- GeSiCSn(11-20) in #160, 3.7 Å thick film: PBEsol E_vac − E_VBM 4.95 eV
- Ba2IrO4(001) in #139, 6.5 Å thick film: optB88-vdW (remark: doubtful: it includes the strain energy of another functional's geometry) surface energy γ 0.56 J/m2
- Ga6P2As3Sb in #156, Zn atom occupying a Ga lattice site (site 1 of 6), sublattice concentration 1/18: WC computed gap between the highest occupied and lowest unoccupied levels 0.000 eV
- rock-salt LaSe in Fm-3m: PBEsol density of states within about 0.2 eV of the Fermi energy 0.622 states/eV per atom, average Fermi velocity 6.660 10⁵ m/s
- Na3Cr3GeO8 in #10, neutral interstitial H atom, 30-atom host supercell, chemical potentials taken from the elemental phases: PBE (remark: doubtful: it includes the strain energy of another functional's geometry) ΔE_f 1.65 eV
- TaMn2Al(110) in #225, 6.3 Å thick film: PBEsol mean nearest-neighbour distance 2.540 Å, z_max − z_min of the slab's atomic positions 4.360 Å, minimum nearest-neighbour distance 2.529 Å
- PtPdSe4 in #14, I atom occupying a Se lattice site (site 2 of 2), sublattice concentration 1/16: PBEsol (remark: doubtful: it includes the strain energy of another functional's geometry) substitutional energy 0.72 eV
- MoPI in #186, sheet, 2 monolayers: r²SCAN+rVV10 density of states within about 0.2 eV of the Fermi energy 0.491 states/eV per atom
- Pb2SSe in #31: PBE (remark: doubtful: the gap is so narrow that the bands may be inverted) m_h* (harmonic average over directions) 0.109 mₑ
- Ta2Co(101) in #140, 3.9 Å thick film: PBE surface energy γ 2.74 J/m2
- Mg2Be4P3N(010) in #8, 7.0 Å thick film: HSE06@PBE computed band gap 2.12 eV
- rhombohedral AgBiSe2 in #166, neutral Ag antisite on the Bi site, 28-atom host supercell, chemical potentials taken from the elemental phases: LDA (remark: doubtful: it includes the strain energy of another functional's geometry) ΔE_f 1.17 eV
- Ti2CN in #12: r2SCAN density of states within about 0.2 eV of the Fermi energy 0.308 states/eV per atom
- ZrO2 in #68, N atom occupying an O lattice site, (110)-oriented, in-plane biaxial strain of -3.6%, 1 of 16 sites doped: SevenNet-0 (machine-learned potential) substitutional energy 4.93 eV
- CsCl-type MgAu: PET-MAD-S 1.6 (machine-learned potential) longitudinal wave velocity of the polycrystalline aggregate 3.319 km/s, isotropic aggregate V_S 1.670 km/s, Debye temperature derived from elastic moduli 214.2 K
- InAlO3 in #161: PBEsol+D3(BJ) cell volume per atom 10.1 Å³/atom
- Na3Bi in Fm-3m, (110) surface, 10.8 Å film: HSE06 computed minimum direct band gap 0.218 eV [lab value: Na3Bi (bilayer (two triple layers), (001) oriented, P63/mmc): band gap 0.41 eV (few layers, film, 2 layers, 5 K, scanning tunnelling spectroscopy)]
- TiIrSi in #62: PBE (remark: doubtful: the average over energy may be far from the value at the Fermi level itself, and can even change the other way) density of states within about 0.4 eV of the Fermi energy 0.635 states/eV per atom
- Bi3SbTe6 in #8, sheet, layer count 1: rev-vdW-DF2 cleaving energy 0.35 J/m2
- Ga2AlPAs2(010) in #8, 4.0 Å thick film: r2SCAN E_vac − E_CBM 3.62 eV
- monoclinic HfO2(001), 7.9 Å thick film: LDA E_vac − E_CBM 3.57 eV [lab value: HfO2 (phase not stated): electron affinity 2.5 eV]
- MgScGaO4(11-20) in #160, 4.9 Å thick film: PBEsol E_vac − E_CBM 2.57 eV
- CaSbAsO6 in P312, neutral O vacancy, 27-atom cell: PBE computed largest energy gap near the Fermi level 2.044 eV, computed gap between the highest occupied and lowest unoccupied levels 2.044 eV
- WVS4, neutral vanadium vacancy in a sheet, supercell of 36 atoms: PBEsol thickness t measured between outermost atomic centres 3.064 Å, average nearest-neighbor outward relaxation at the defect site 0.020 Å, greatest distance moved by any host atom 0.048 Å
- SrZrO3 in #62: LDA computed largest energy gap near the Fermi level 3.572 eV, computed gap between the highest occupied and lowest unoccupied levels 3.572 eV
- cinnabar (HgS) in #154, Sb atom occupying a S lattice site, sublattice concentration 1/12: r2SCAN lattice constant a 4.342 Å, lattice parameter c 9.686 Å, mean dopant-site bond length (CN = 2) 2.659 Å, relative change in mean atomic volume 2.899 %
- SnGeTe2, sheet: r2SCAN (remark: doubtful) E_vac − E_CBM 3.11 eV
- TiSi, (100) film, thickness ≈ 7 Å: PBEsol electron work function 3.95 eV
- InGa4Sb5(11-20) in #160, 8.8 Å thick film: PBEsol E_vac − E_VBM 4.56 eV
- Sn4S5Se3 in #156, Br atom occupying a Se lattice site (site 3 of 3), 16.7% Br doping: optB88-vdW (remark: doubtful) net spin magnetization integrated over the cell 0.219 Bohr magnetons, largest local spin magnetic moment μ_spin 0.062 Bohr magnetons
- GdY5(010) in #38, 3.6 Å thick film: PBEsol magnetic moment 1.81 Bohr magnetons per atom
- vacancy-ordered double perovskite Cs2TeCl6: GW (G₀W₀@PBEsol) computed band gap 4.49 eV [lab value: optical gap 3.15 eV (powder, 300 K, UV-vis absorption)]